{"formula": "SnSi₅C₆", "sg": "No. 8", "xc": "DFT (PBEsol)", "harmonic mean of the directional hole effective masses [m0]": 0.524}
{"formula": "CSi3O8", "sg": "C2/m", "xc": "SevenNet-l3i5 (machine-learned potential)", "remark": "doubtful: it relaxed to a cell whose proportions differ from the given one's by over 8%", "enthalpy of formation [eV per atom]": -1.8}
{"formula": "WMoSe₂Te₂", "sg": "No. 11", "case": "(001) in-plane biaxial strain of +0.8%", "xc": "PBE+D3(BJ)", "d_max from Se to its first coordination shell [Å]": 2.681, "(001) out-of-plane strain [%]": -1.112}
{"formula": "WMo₃SSe₇", "case": "isolated sheet, under an in-plane biaxial strain of +1%", "xc": "HSE06@PBE", "remark": "doubtful", "electron affinity [eV]": 3.7}
{"formula": "WReO₆", "sg": "No. 123", "case": "under +1.2% shear between [001] and [100]", "xc": "DFT (PBE)", "DOS within ~0.2 eV of EF [states/eV per atom]": 0.172, "E_strain [meV/atom]": 0.412, "τ [GPa]": 0.793}
{"formula": "Mn₃CoO₄", "sg": "No. 166", "xc": "DFT (PBEsol)", "magnetization M [μB/atom]": 2.0}
{"formula": "HfZrS₂TeSe", "sg": "No. 6", "xc": "PBE+D3(BJ)", "distance from sulfur to the closest atom in its first coordination shell [Å]": 2.510, "d_max from S to its first coordination shell [Å]": 2.568}
{"formula": "ScAlN₂", "sg": "No. 156", "xc": "GW (G0W0 from PBEsol)", "calculated minimum direct band gap [eV]": 4.555}
{"formula": "MoAsBr", "sg": "No. 160", "xc": "DFT (LDA)", "CBM effective mass [m0]": 0.42}
{"formula": "In₇AlP₇As", "sg": "No. 6", "case": "(001) in-plane biaxial strain of +1.5%", "xc": "MACE-MPA-0 (machine-learned potential)", "E_strain [meV/atom]": 4.921, "average in-plane stress (tensile positive) [GPa]": 1.971}
{"formula": "InGaN₂", "sg": "No. 156", "case": "+1% [112̄0] uniaxial strain", "xc": "MACE-MPA-0 (machine-learned potential)", "E_strain [meV/atom]": 0.680, "uniaxial normal stress (compression negative) [GPa]": 1.580}
{"formula": "Al₃N₂As", "sg": "No. 156", "xc": "DFT (PBEsol)", "mean atomic volume [Å^3/atom]": 14}
{"formula": "beta-AgI", "experimental value": "band gap = 2.8 eV", "xc": "GFN1-xTB (tight binding)", "calculated VBM–CBM gap [eV]": 2.7}
{"formula": "zinc-blende CdSe", "experimental value": "CdSe (P63mc): volume = 28.05 Å³/atom (diffraction)", "xc": "DFT (PBEsol)", "mean atomic volume [Å^3/atom]": 28}
{"formula": "LiHgB₂C₂", "sg": "No. 164", "xc": "PBE+D4", "DOS within ~0.2 eV of EF [states/eV per atom]": 0.236}
{"formula": "Cr2PI", "sg": "Pmn21", "case": "+1% uniaxial strain along [001]", "xc": "SevenNet-l3i5 (machine-learned potential)", "remark": "doubtful", "E_strain [meV/atom]": 0.760, "uniaxial normal stress (compression negative) [GPa]": 1.331}
{"formula": "MgZn13", "sg": "Fm-3c", "xc": "DFT (PBEsol)", "DOS within ~0.4 eV of EF [states/eV per atom]": 0.163}
{"formula": "CsCu3S2", "sg": "P-3m1", "xc": "PBE+D3+SOC", "CBM effective mass [m0]": 0.49}
{"formula": "Mg₂AsI", "sg": "No. 160", "xc": "hybrid DFT (HSE06)", "calculated VBM–CBM gap [eV]": 1.5}
{"formula": "TbYAl₄", "sg": "No. 191", "case": "(112̄0) in-plane biaxial strain of -1.2%", "xc": "MACE-MPA-0 (machine-learned potential)", "E_strain [meV/atom]": 3.193, "average in-plane stress (tensile positive) [GPa]": -2.106}
{"formula": "KBBF (KBe₂BO₃F₂)", "case": "biaxially strained by -2.25% in the (0001) plane, cell otherwise fixed", "experimental value": "unstrained KBe2BO3F2 (R32): optical gap = 8.45 eV (UV absorption edge)", "xc": "PBE0@PBE", "calculated minimum direct band gap [eV]": 8.589}
{"formula": "AlZrTaC3", "sg": "C2", "xc": "PW91", "DOS within ~0.4 eV of EF [states/eV per atom]": 0.181}
{"formula": "GaAs", "case": "(110) in-plane biaxial strain of +1%", "experimental value": "unstrained GaAs (F-43m): highest zone-centre phonon = 268.2 cm⁻¹ (far-infrared ellipsometry)", "xc": "GFN1-xTB (tight binding)", "remark": "without LO-TO splitting", "maximum zone-center phonon frequency (no LO-TO splitting) [cm⁻¹]": 211}
{"formula": "Cd₃HgS₄", "sg": "No. 156", "case": "-2% [112̄0] uniaxial strain", "xc": "DFT (r2SCAN)", "CBM effective mass [m0]": 0.11}
{"formula": "SrAlGeH", "sg": "No. 156", "xc": "DFT (PBEsol)", "second-order elastic constant C33 [GPa]": 60.31, "second-order elastic constant C44 [GPa]": 42.51, "Hill-averaged Poisson ratio": 0.186, "longitudinal wave velocity of the polycrystalline aggregate [km s⁻¹]": 5.105, "isotropic aggregate VS [km s⁻¹]": 3.170, "Debye temperature from elastic constants [K]": 390.7}
{"formula": "In₄NAs₃", "sg": "No. 25", "case": "(010) in-plane biaxial strain of +1%", "xc": "DFT (PBE)", "remark": "doubtful: the average over energy may be far from the value at the Fermi level itself, and can even change the other way", "DOS within ~0.2 eV of EF [states/eV per atom]": 0.043}
{"formula": "SnSSe", "sg": "No. 12", "xc": "PBEsol+D3(BJ)", "harmonic mean of the directional hole effective masses [m0]": 0.730}
{"formula": "Ge₃C", "sg": "No. 115", "xc": "PET-OMAD-S (machine-learned potential)", "Voigt–Reuss–Hill shear modulus [GPa]": 51.38, "Young's modulus (Voigt–Reuss–Hill average) [GPa]": 132.5, "second-order elastic constant C11 [GPa]": 178.6, "second-order elastic constant C12 [GPa]": 58.44, "second-order elastic constant C13 [GPa]": 78.36, "second-order elastic constant C33 [GPa]": 157.1}
{"formula": "Pt₂Al₉", "sg": "No. 14", "xc": "DFT (PBE)", "DOS within ~0.4 eV of EF [states/eV per atom]": 0.272}
{"formula": "B20 CoSi", "sg": "No. 198", "experimental value": "highest zone-centre phonon = 420 cm⁻¹ (single crystal, infrared reflectivity)", "xc": "GFN1-xTB (tight binding)", "remark": "without LO-TO splitting", "maximum zone-center phonon frequency (no LO-TO splitting) [cm⁻¹]": 412}
{"formula": "HgMg₃S₂Se₂", "sg": "No. 156", "case": "(112̄0) in-plane biaxial strain of -1%", "xc": "HSE06@PBE", "calculated minimum direct band gap [eV]": 2.086}
{"formula": "NiTi martensite", "case": "(010) in-plane biaxial strain of -3%", "xc": "PET-MAD-S 1.6 (machine-learned potential)", "lowest optical phonon frequency at Γ (imaginary shown as negative) [cm⁻¹]": 149.6}